DFT results

BaGaSb in P3m1, #156 / r2SCAN meta-GGA (remark: doubtful: the gap is so narrow that the bands may be inverted) / mh* (harmonic average over directions) 0.313 mₑ
Sr₂Sb₂O₄BrCl in P1̄, #2, 2:2 superlattice / HSE06 hybrid DFT / mh* (harmonic average over directions) 1.154 mₑ
ZnCd₅SeSTe₄ in P3m1, #156, 2:2 superlattice / DFT (PBEsol) (remark: doubtful: the gap is so narrow that the bands may be inverted) / mh* (harmonic average over directions) 0.225 mₑ
AlGaN₂ in P3m1, #156, 2:2 superlattice / DFT (PBEsol) / mh* (harmonic average over directions) 0.630 mₑ / arithmetic mean of the Voigt and Reuss shear moduli 113.3 GPa / modulus of elasticity (Hill average) 284.9 GPa / Hill-averaged Poisson ratio 0.257 / estimated Vickers hardness (empirical correlation) 17.11 GPa / longitudinal sound velocity vl (polycrystalline) 8.550 km s⁻¹
BeMgCdSSe₂ in Pmn2₁, #31, 2:2 superlattice / r2SCAN meta-GGA / mh* (harmonic average over directions) 0.469 mₑ
MgMnW₂O₈ in P2, #3, 1:1 superlattice / HISS (remark: not the ground state) / mh* (harmonic average over directions) 2.164 mₑ / maximum local spin moment 4.404 μ_B
Ac₂H₂ClFI₂ in R3m, #160, 1:1 superlattice / rVV10 / mh* (harmonic average over directions) 1.642 mₑ / arithmetic mean of the Voigt and Reuss shear moduli 15.61 GPa / modulus of elasticity (Hill average) 40.72 GPa / C11 87.21 GPa / C12 25.58 GPa / C13 18.14 GPa
orthorhombic perovskite KNbO₃ / HSE06 hybrid DFT (remark: doubtful) / mh* (harmonic average over directions) 1.532 mₑ
Na2SrSeS in P3m1, 3 + 3 superlattice / HSE06 hybrid DFT / mh* (harmonic average over directions) 0.806 mₑ
Ba₄AgAuO₄F₂ in C2/m, #12 / r2SCAN meta-GGA (remark: doubtful) / mh* (harmonic average over directions) 6.407 mₑ
ScInN₂ in P4̄m2, #115, 1:1 superlattice / DFT (PBEsol) / mh* (harmonic average over directions) 1.111 mₑ / arithmetic mean of the Voigt and Reuss shear moduli 44.19 GPa / modulus of elasticity (Hill average) 120.0 GPa / Hill-averaged Poisson ratio 0.358 / longitudinal sound velocity vl (polycrystalline) 6.170 km s⁻¹ / isotropic aggregate VS 2.901 km s⁻¹
CsRbMgCdSb₂ in Pmm2, #25, 1:1 superlattice / r2SCAN+rVV10 / mh* (harmonic average over directions) 0.402 mₑ
SrCu2O2 in I41/amd / HSE06 hybrid DFT / mh* (harmonic average over directions) 0.829 mₑ
tetragonal BaTiO₃ in P4mm, #99 / r2SCAN meta-GGA (remark: doubtful) / mh* (harmonic average over directions) 1.232 mₑ
SrO₂ in C2/c, #15 / r2SCAN meta-GGA / mh* (harmonic average over directions) 1.834 mₑ
BaAlSnH in P3m1, #156 / r2SCAN meta-GGA / mh* (harmonic average over directions) 0.225 mₑ
Rb₄ZnCdPbSn in Cm, #8 / DFT (PBEsol) (remark: doubtful: the gap is so narrow that the bands may be inverted) / mh* (harmonic average over directions) 0.853 mₑ
hübnerite (MnWO₄) / HSE06 hybrid DFT (remark: not the ground state) / mh* (harmonic average over directions) 1.026 mₑ / maximum local spin moment 4.396 μ_B [experiment: ordered moment 4.6 μB (for Mn, at a low temperature, by neutron powder diffraction, on a polycrystal)]
Pb₃SnSeSTe₂ in Pm, #6, 2:2 superlattice / r2SCAN meta-GGA (remark: doubtful) / mh* (harmonic average over directions) 0.194 mₑ
Rb₂CuAuC₄ in P4/mmm, #123, 1:1 superlattice / DFT (PBEsol) / mh* (harmonic average over directions) 0.840 mₑ / arithmetic mean of the Voigt and Reuss shear moduli 16.39 GPa / modulus of elasticity (Hill average) 42.45 GPa / C11 26.57 GPa / C12 14.80 GPa / C13 0.76 GPa
Sr2OTe in P4/nmm / HSE06 hybrid DFT / mh* (harmonic average over directions) 0.718 mₑ
AgAuSnO₂ in C2/c, #15 / DFT (PBEsol) / mh* (harmonic average over directions) 0.401 mₑ
CsBiS2 in R3m / MN15-L / mh* (harmonic average over directions) 1.647 mₑ
Cs₆TeSe₅ in P31m, #157 / r2SCAN meta-GGA / mh* (harmonic average over directions) 1.821 mₑ / optical transition energy (median) 6.164 eV